Computed values

Formula  Symmetry  Case  Theory  Result  expt.
hcp Ni  -  under biaxial strain of -2.4% in the (11-20) plane, other dimensions fixed  PBEsol  average DOS within approximately ±0.2 eV of the Fermi level 1.907 states/eV per atom; mean carrier speed at the Fermi energy 2.191 10⁵ m/s; spin polarisation in the vicinity of the Fermi level -82.43 %; maximum site-projected spin moment 0.608 Bohr magnetons; elastic strain energy 21.14 meV atom⁻¹; average in-plane stress (tensile positive) -14.09 GPa  unstrained Ni (Fm-3m): ordered moment = 0.6 μB (for Ni, reduced to saturation at 0 K)
B2 HfRu  Pm-3m  -  r2SCAN  average DOS within approximately ±0.2 eV of the Fermi level 0.179 states/eV per atom; mean carrier speed at the Fermi energy 6.818 10⁵ m/s  -
γ′-Co3Ta  -  under 4.5 GPa pressure  r2SCAN  average DOS within approximately ±0.2 eV of the Fermi level 0.673 states/eV per atom; mean carrier speed at the Fermi energy 3.061 10⁵ m/s  -
2H-Ag  -  +1.5% (11-20) biaxial strain  rVV10  average DOS within approximately ±0.2 eV of the Fermi level 0.292 states/eV per atom; mean carrier speed at the Fermi energy 13.38 10⁵ m/s; average in-plane stress (tensile positive) 1.876 GPa  -
HfReS3Se  P3m1  shear strain of +4.5% between the [1-100] and [0001] directions  rev-vdW-DF2  average DOS within approximately ±0.2 eV of the Fermi level 0.456 states/eV per atom  -
AsIn3NP  P3m1  -  PBEsol  average DOS within approximately ±0.2 eV of the Fermi level 0.128 states/eV per atom  -
CsTaTe3  P63/mmc  -  PBEsol  average DOS within approximately ±0.2 eV of the Fermi level 0.413 states/eV per atom; G_VRH 10.24 GPa; Young's modulus E in the Hill approximation 26.10 GPa; ν (Hill average) 0.274; longitudinal sound velocity v_l (polycrystalline) 2.210 km/s; transverse elastic wave velocity in the polycrystal 1.233 km/s  -
MoNbS2Se2  P3m1  -  PBEsol  average DOS within approximately ±0.2 eV of the Fermi level 0.469 states/eV per atom  -
CHfSiW  R3m  -1% (0001) biaxial strain  PBEsol  average DOS within approximately ±0.2 eV of the Fermi level 0.498 states/eV per atom; mean carrier speed at the Fermi energy 3.980 10⁵ m/s; elastic strain energy 2.018 meV atom⁻¹; average in-plane stress (tensile positive) -2.089 GPa  -
Hg4Ni  Im-3m  -  r²SCAN+rVV10  average DOS within approximately ±0.2 eV of the Fermi level 0.232 states/eV per atom  -
AlInNSb  R3m  under 4 GPa pressure  LAK  average DOS within approximately ±0.2 eV of the Fermi level 0.174 states/eV per atom  -
GeNi2Pt2Si3  Pm  -1% (010) biaxial strain  PBE  average DOS within approximately ±0.2 eV of the Fermi level 0.331 states/eV per atom; elastic strain energy 1.765 meV atom⁻¹; average in-plane stress (tensile positive) -2.008 GPa  -
GeSn5  P3m1  -1.5% uniaxial deformation along [0001]  RPBE  average DOS within approximately ±0.2 eV of the Fermi level 0.092 states/eV per atom; elastic strain energy 1.640 meV atom⁻¹; tension-positive uniaxial stress -1.003 GPa  -
CrS4V  P-6m2  -0.75% (0001) biaxial strain  rev-vdW-DF2  average DOS within approximately ±0.2 eV of the Fermi level 0.436 states/eV per atom; spin polarisation in the vicinity of the Fermi level -12.56 %; maximum site-projected spin moment 0.378 Bohr magnetons  -
InN4Ti3  Pm-3m  using the Hf3InN4 cell parameters  PBE  average DOS within approximately ±0.2 eV of the Fermi level 0.638 states/eV per atom; maximum site-projected spin moment 0.000 Bohr magnetons  -
KBiNb2O6  Pmm2  -  PBEsol  average DOS within approximately ±0.2 eV of the Fermi level 0.360 states/eV per atom  -